| formula | symmetry | system | theory | remark | result | expt. |
|---|---|---|---|---|---|---|
| gaseous SiCl2(PH3) | - | name: dichloro(phosphine)silicon | binary-encounter-Bethe (BEB) theory on Hartree-Fock orbitals with an ωB97M-V threshold | not checked against measurements | maximum total electron-impact ionization cross section 14.4 Å²; electron energy at which the ionization cross section peaks 64 eV | - |
| HfO₂, tetragonal, S.G. P42/nmc, cation sites 6.25% Lu and 6.25% Nb | - | σ = 0, single SQS configuration, Hf₂₈Lu₂Nb₂O₆₄ | GGA-PBEsol | not checked against measurements | pseudocubic lattice parameter, shortest axis 5.060 Å; second-longest pseudocubic lattice parameter 5.070 Å; longest cell edge in the pseudocubic setting 5.173 Å | - |
| F/NH-terminated amorphous Si₃N₄ (4.3 F nm⁻², 4.3 NH nm⁻²) | - | reaction N-H* + HfCp(NMe2)3 → N-Hf(C5H5)(NMe2)2* + HNMe2 (HfCp(NMe2)3 = (cyclopentadienyl)tris(dimethylamido)hafnium), 1.16 nm² surface unit cell, gas-phase pressure of 10 Pa | transition-state theory on rev-vdW-DF2//r2SCAN+rVV10 | this method missed its lab check on sticking probabilities; crowded by its periodic images; its edge-sharing tetrahedra may be unusually reactive; one patch of a glass that a learned potential made; other bonds change too; the adsorbed molecule has a nearly broken bond; the slab has a lower form | log10 of the net turnover frequency in s⁻¹ at 150 °C, neglecting competing reactions -3.5; log10 of the net turnover frequency in s⁻¹ at 250 °C, neglecting competing reactions -4.0; log10 of the net turnover frequency in s⁻¹ at 350 °C, neglecting competing reactions -4.3; log10 of the net turnover frequency in s⁻¹ at 450 °C, neglecting competing reactions -4.5 | - |
| IrSi | Pnma, no. 62 | (102) slab, outer planes as cut: Ir/Si/Ir/Si at depths of 0.0/0.6/0.9/1.0 Å, axes: 5.6 × 3.3 × 6.3 Å | RPBE//rev-vdW-DF2 | not checked against measurements | workfunction 4.88 eV | IrSi (Pnma): work function 5.08 eV (photoemission in UHV) |
| clean InP(110) | - | reaction Sb (adatom) + P (top layer) → Sb (top layer) + P (adatom) (an adatom's exchange into the top layer), 1.47 nm² cell | r2SCAN+rVV10 | - | ΔE_ZPE of the reaction 0.00 eV | - |
| amorphous InGaZnO₄ quenched at 3 K/ps | - | O atom (bonded to 2 Ga and 2 Zn; 3.98 Å from the defect) at interstitial H (charge -1; as a hydroxyl; nearest metals Ga at 2.3 Å, Ga at 2.5 Å, In at 2.7 Å, In at 2.9 Å and Ga at 2.9 Å) | r²SCAN | not checked against measurements; a learned potential made the glass; it may ionize in a larger cell; metals trap two of the electrons, and in HSE06 such forms are almost never as stable as charge +1; includes a lasting rearrangement of the glass; without the cell's charged background, about 0.2 eV higher per unit of positive charge; with the core hole its sign may differ | initial-state oxygen 1s core-electron binding energy minus its mean value in the film without defects 0.67 eV; initial-state O 1s core-level binding energy shift relative to the same atom in the defect-free structure 0.07 eV | - |
| gaseous AsFBr⁻ | - | singlet, anion of: bromofluoroarsenic | ωB97X-D3(BJ) | a ground state's spin is unsure | d(As–F) 1.820 Å; d(As–Br) 2.429 Å; bond angle ∠(Br–As–F) 97 deg | - |
| SnF₄ (001) surface | - | reaction SnCl2* + 2 F* → Sn vacancy + SnF2Cl2(g) at a top Sn atom (originally bonded to 6 F), 1.65 nm² surface cell | rev-vdW-DF2//r2SCAN+rVV10 | not checked against measurements; a state may be metastable | desorption energy of the etching product 2.49 eV | - |